{"compound": "Al2SbAs", "space_group": "P-4m2", "method": "SevenNet-l3i5 (machine-learned potential)", "volume [Å³ per atom]": 27.2}
{"compound": "hafnium ditelluride (HfTe2)", "space_group": "P-3m1", "method": "vdW-DF-cx", "volume [Å³ per atom]": 29.8}
{"compound": "Rh2O3", "space_group": "R-3c", "system": "+2% biaxial strain in the (0001) plane", "method": "PBEsol", "volume [Å³ per atom]": 10.6}
{"compound": "Zn2Nb", "space_group": "Fd-3m", "method": "PBEsol", "volume [Å³ per atom]": 14.4, "experiment": "Zn2Nb (P63/mmc): volume = 15.02 Å³/atom (diffraction)"}
{"compound": "rock-salt yttrium monoselenide", "method": "PET-OMat-S (machine-learned potential)", "volume [Å³ per atom]": 24.0, "experiment": "volume = 23.76 Å³/atom (diffraction)"}
{"compound": "AlIn5P6", "space_group": "P3m1", "method": "GFN1-xTB (tight binding)", "volume [Å³ per atom]": 25.6}
{"compound": "zinc-blende GaSb", "space_group": "F-43m", "method": "TPSS", "volume [Å³ per atom]": 29.4}
{"compound": "NbZrP", "space_group": "Pnma", "system": "+1.2% biaxial strain parallel to (001)", "method": "PBEsol", "volume [Å³ per atom]": 16.9, "experiment": "unstrained NbZrP (Pnma): volume = 17.08 Å³/atom (diffraction)"}
{"compound": "β-diniobium nitride", "system": "-1.2% biaxial strain parallel to (0001)", "method": "PET-OMAD-S (machine-learned potential)", "volume [Å³ per atom]": 13.1}
{"compound": "Ti3W3Ru7", "space_group": "R3m", "system": "-2.4% biaxial strain in the (0001) plane", "method": "PBEsol", "volume [Å³ per atom]": 14.4}
{"compound": "Mn2P2S3Se3", "space_group": "R3", "method": "r2SCAN+rVV10", "volume [Å³ per atom]": 21.8}
{"compound": "TiMoN", "space_group": "I41md", "system": "-1.2% uniaxial strain along [100]", "method": "PBEsol", "volume [Å³ per atom]": 11.8}
{"compound": "Ga2InP3", "space_group": "P3m1", "system": "external pressure of 8 GPa", "method": "SevenNet-l3i5 (machine-learned potential)", "volume [Å³ per atom]": 20.4}
{"compound": "FePdNi2", "space_group": "R3m", "method": "PBEsol", "volume [Å³ per atom]": 11.8}
{"compound": "rock-salt ytterbium monotelluride", "method": "PBEsol", "volume [Å³ per atom]": 30.2, "experiment": "volume = 32.25 Å³/atom (diffraction)"}
{"compound": "Hf3ZrO8", "space_group": "Pmm2", "method": "MACE-MPA-0+D3(BJ) (machine-learned potential)", "volume [Å³ per atom]": 11.2}
{"compound": "CdZnTe2", "space_group": "P-4m2", "system": "external pressure of 4.5 GPa", "method": "r2SCAN", "volume [Å³ per atom]": 29.2}
{"compound": "AlGa2InP4", "space_group": "R3m", "method": "PET-MAD-S 1.6 (machine-learned potential)", "volume [Å³ per atom]": 21.6}
{"compound": "PtSr4O6", "space_group": "R-3c", "system": "-2% [1-100] uniaxial strain", "method": "SevenNet-0 (machine-learned potential)", "volume [Å³ per atom]": 15.2, "experiment": "unstrained PtSr4O6 (R-3c): volume = 14.81 Å³/atom (diffraction)"}
{"compound": "Ga2SbBi", "space_group": "P4mm", "method": "PBE+D3(BJ)", "volume [Å³ per atom]": 24.9}
{"compound": "TiSiC2", "space_group": "R3m", "system": "+2% biaxial strain parallel to (0001)", "method": "PET-MAD-S 1.6+D3(BJ) (machine-learned potential)", "volume [Å³ per atom]": 11.9}
{"compound": "MnNa4F7", "space_group": "I-4m2", "method": "PBE+U", "volume [Å³ per atom]": 15.5}
{"compound": "In2CdSiO6", "space_group": "P-6m2", "method": "PBE+D3(BJ)", "volume [Å³ per atom]": 12.9}
{"compound": "In2GaP2As", "space_group": "P3m1", "method": "r2SCAN", "volume [Å³ per atom]": 24.7}
{"compound": "zinc metasilicate (ZnSiO3)", "space_group": "Pbcm", "method": "SevenNet-l3i5 (machine-learned potential)", "volume [Å³ per atom]": 14.4, "experiment": "ZnSiO3 (C2/c): volume = 11.05 Å³/atom (diffraction)"}
{"compound": "Sr3Ru2SnO9", "space_group": "P4/mmm", "system": "+2% biaxial strain in the (110) plane", "method": "MACE-MPA-0 (machine-learned potential)", "volume [Å³ per atom]": 13.4}
{"compound": "L1₂-ordered Pt3Ag", "system": "-4.5% [001] uniaxial strain", "method": "r2SCAN", "volume [Å³ per atom]": 15.6, "experiment": "unstrained Pt3Ag (Pm-3m): volume = 14.83 Å³/atom (diffraction)"}
{"compound": "InAuCuPd", "space_group": "F-43m", "system": "external pressure of 5 GPa", "method": "PBEsol", "volume [Å³ per atom]": 15.4}
{"compound": "MoWO4", "space_group": "Cmmm", "system": "external pressure of 8 GPa", "method": "PBEsol", "volume [Å³ per atom]": 10.6}
{"compound": "SnGe7", "space_group": "R3", "system": "+2.4% biaxial strain parallel to (0001)", "method": "GFN1-xTB (tight binding)", "volume [Å³ per atom]": 23.3}
{"compound": "cubic PbZrO3", "space_group": "Pm-3m", "method": "RPBE", "volume [Å³ per atom]": 15.0, "experiment": "PbZrO3 (Pbam): volume = 14.27 Å³/atom (100 K, diffraction)"}
{"compound": "CaZnO2", "space_group": "Cmmm", "method": "MACE-MPA-0 (machine-learned potential)", "volume [Å³ per atom]": 15.7}